Simulation summary

## strontium osmium oxide (SrOs$_2$O$_6$) (P$\bar{3}$1m, trigonal)
PBEsol results
elastic tensor component C$_{44}$: 37.65 GPa
ν (Hill average): 0.339
longitudinal wave velocity of the polycrystalline aggregate: 4.412 km/s
polycrystalline shear wave velocity: 2.176 km/s
Debye temperature from elastic constants: 303.6 K

## Nb-Ir-Cu compound NbIr$_2$Cu (I4/mmm, tetragonal)
PBEsol results
remark: without LO-TO splitting
highest-frequency Γ mode without LO–TO splitting: 215 cm⁻¹

## NbMo (Imma)
vdW-DF3-opt2 results
density of states within about 0.4 eV of the Fermi energy: 0.713 states/eV per atom

## Li2AgSn (F-43m)
r2SCAN results
volume per atom: 17.5 Å^3/atom
experiment: volume = 17.58 Å³/atom (diffraction)

## V-Fe-Co-Ga compound VFeCoGa (F$\bar{4}$3m, cubic)
r2SCAN results
remark: doubtful; without LO-TO splitting
highest-frequency Γ mode without LO–TO splitting: 256 cm⁻¹

## calcium magnesium telluride (Ca$_2$MgTe$_3$) (P$\bar{3}$m1, trigonal)
LDA results
computed minimum direct energy gap: 2.328 eV

## CoIrAg (I4mm), on the lattice of CoNiAg
r2SCAN results
density of states within about 0.2 eV of the Fermi energy: 0.816 states/eV per atom
Fermi-surface average of v$_F$: 4.064 10⁵ m/s
spin polarisation near the Fermi level: -22.14 %
maximum spin magnetic moment on a single atom: 1.929 μB

## strontium manganese fluoride (SrMn$_2$F$_6$) (P$\bar{3}$1m, trigonal)
HSE06 results
average electron effective mass: 0.54 m0

## InB$_5$P$_6$ (R3, rhombohedral)
SCAN results
average electron effective mass: 0.33 m0

## yttrium palladium oxide (Y$_2$Pd$_2$O$_5$) (P4$_2$/m, tetragonal)
r2SCAN results
mass density: 6.972 g/cm3
mean nearest-neighbor separation: 2.082 angstrom
unit-cell edge length a: 6.405 angstrom
lattice constant c: 5.465 angstrom
average distance from Y to its 8 nearest neighbors: 2.431 angstrom

## lanthanum aluminum selenide (LaAlSe$_2$) (Pmn2$_1$, orthorhombic)
LDA results
volume per atom: 23.1 Å^3/atom

## thallium hafnium bromide (Tl$_2$HfBr$_6$) (C2/m, monoclinic)
DD-RSH-CAM+SOC results
computed minimum direct energy gap: 5.048 eV

## calcium niobium oxide (Ca$_2$Nb$_2$O$_7$) (Cmc2$_1$, orthorhombic)
r2SCAN results
average electron effective mass: 1.43 m0

## yttrium iron gallium carbide (YFe$_2$Ga$_2$C) (P4/mmm, tetragonal), (001) plane strained biaxially by +1.5%
PBEsol results
density of states within about 0.2 eV of the Fermi energy: 0.703 states/eV per atom
E$_{strain}$: 7.535 meV per atom
mean biaxial stress (tension positive): 5.776 GPa

## BaLaS2F (P4/nmm), +0.5% biaxial strain in the (100) plane
revPBE0 results
computed band-gap energy: 2.18 eV

## Ba2CrNbO6 (Fm-3m)
HSE06 results
remark: not the ground state
net magnetic moment μ: 0.30 Bohr magnetons per atom

## Nb-Ru-Co compound Nb$_2$RuCo (P4/mmm, tetragonal)
PET-OMat-S (machine-learned potential) results
Hill shear modulus: 39.25 GPa
aggregate Young's modulus Y (VRH): 110.5 GPa
elastic tensor component C$_{11}$: 237.2 GPa
elastic tensor component C$_{12}$: 152.6 GPa
elastic tensor component C$_{13}$: 197.0 GPa
elastic tensor component C$_{33}$: 256.5 GPa

## PtHgF₆ (R3̄, rhombohedral)
HSE06 results
computed band-gap energy: 3.85 eV

## barium lead oxide (Ba$_4$PbO$_5$) (I4, tetragonal), ε$_{biax}$ = +3% in the (001) plane, all other strains zero
r2SCAN results
remark: without LO-TO splitting
highest-frequency Γ mode without LO–TO splitting: 405 cm⁻¹

## ordered Mo$_{0.5}$W$_{0.5}$NbS$_2$Se$_2$ (Pmm2, orthorhombic)
r2SCAN+D3(BJ) results
density of states within about 0.4 eV of the Fermi energy: 0.438 states/eV per atom
max. Γ phonon freq. (computed cell): 401.5 cm⁻¹

## Ti2Ge2O7 (C2/m)
LDA results
net magnetic moment μ: 0.00 Bohr magnetons per atom

## ordered Ru$_3$Zn$_2$Si$_{0.5}$Ge$_{0.5}$ (C2/m, monoclinic)
HSE06 results
longitudinal wave velocity of the polycrystalline aggregate: 5.781 km/s
polycrystalline shear wave velocity: 3.053 km/s
Debye temperature from elastic constants: 429.8 K

## Ta-Ni compound TaNi$_5$ (Cmmm, orthorhombic)
HSE06 results
volume per atom: 11.5 Å^3/atom

## YLuVAsO$_8$ (I$\bar{4}$m2, tetragonal)
r2SCAN results
hole effective mass (harmonic mean over directions): 4.118 m0
max. Γ phonon freq. (computed cell): 922.2 cm⁻¹
energy relative to the composition-weighted average of Y$_2$VAsO$_8$ and Lu$_2$VAsO$_8$ in their I$\bar{4}$m2 forms: 6.897 meV per atom

## cadmium antimonide (CdSb$_2$) (I4$_1$22, tetragonal)
MACE-MPA-0 (machine-learned potential) results
compression modulus: 28 GPa

## YLuO$_2$H$_2$ (P$\bar{4}$m2, tetragonal)
MS1 results
hole effective mass (harmonic mean over directions): 1.552 m0

## gamma-InSe, sheared by +4.5% between the [1$\bar{1}$00] and [0001] axes
PET-OMAD-S+D3(BJ) (machine-learned potential) results
remark: without LO-TO splitting
highest-frequency Γ mode without LO–TO splitting: 228 cm⁻¹
experiment: unstrained InSe (gamma (layered), R3m): highest zone-centre phonon = 227 cm⁻¹ (Raman)

## BaBi2B2O7 (R32)
PBEsol results
mass density: 6.656 g/cm3
mean nearest-neighbor separation: 1.686 angstrom
unit-cell edge length a: 5.123 angstrom
lattice constant c: 22.68 angstrom
average Bi-site bond length (3 nearest neighbors): 2.083 angstrom

## CaIn2Sb (C2/m)
PET-OMat-S (machine-learned potential) results
max. Γ phonon freq. (computed cell): 167.4 cm⁻¹

## wurtzite CdS (P6$_3$mc, hexagonal), -1.5% uniaxial deformation along [1$\bar{1}$00]
r2SCAN results
volume per atom: 25.4 Å^3/atom
experiment: unstrained CdS (P63mc): volume = 25.12 Å³/atom (diffraction)

## CsKBe2Br6 (Cm)
HSE06 results
formation energy from the elements: -1.53 eV/atom

## Mn-In compound MnIn (P6/mmm, hexagonal), +1% uniaxial deformation along [11$\bar{2}$0]
PBEsol+DMFT results
largest paramagnetic-state d-shell local moment at long times: 3.458 μB
maximum equal-time d-shell moment: 3.617 μB